DFT results

| formula | space group | case | theory | result | experimental value |
|---|---|---|---|---|---|
| CCu2OV6 | P4/mmm | +3% isotropic strain within the (001) plane | revTPSS | N(E) within ~0.2 eV of E_F 1.032 states/eV per atom | - |
| NbNi3 | Pmmn | - | PBEsol | cell volume per atom 11.9 Å3/atom | volume 12.44 Å³/atom (diffraction) |